TlAgS (space group P4/nmm) by r2SCAN+rVV10 (remark: without LO-TO splitting) -> highest Γ-point phonon frequency 235 1/cm
Ti2VSe6 (space group R-3), same cell size and shape as SnTi2Se6 by r2SCAN+D3(BJ) (remark: without LO-TO splitting) -> highest Γ-point phonon frequency 271 1/cm
rock-salt CaO, [110] axis strained uniaxially by -1.6% by DFT-LDA (remark: without LO-TO splitting) -> highest Γ-point phonon frequency 306 1/cm; vs experiment: unstrained CaO (Fm-3m): highest zone-centre phonon 295 cm⁻¹ (infrared dielectric response)
Bi2Mg (space group I4_122) by DFT (PBEsol) (remark: without LO-TO splitting) -> highest Γ-point phonon frequency 232 1/cm